- cubic PbCl2 (lead chloride) (No. 225), uniaxial strain ε = +3% along [110]: GGA-PBEsol volume 27.9 Å³/atom; vs experiment: unstrained PbCl2 (Pnma): volume 25.91 Å³/atom (diffraction)